Simulation summary

At the r2SCAN level, Th2AsO3 [C2/m] shows a calculated band-gap energy of 0.91 eV.

According to HSE06, LiY3SiSe6S [P63] has a calculated band-gap energy of 2.77 eV.

At the HSE06 with spin-orbit coupling level, zinc diarsenide [I4122] shows a calculated band-gap energy of 1.08 eV. When ZnAs2 (P21/c) is measured, the band gap is 0.98 eV (300 K, exciton line in transmission plus binding energy).

At the HSE06 level, Rb3Ag3As2 [R-3m] shows a calculated band-gap energy of 1.89 eV.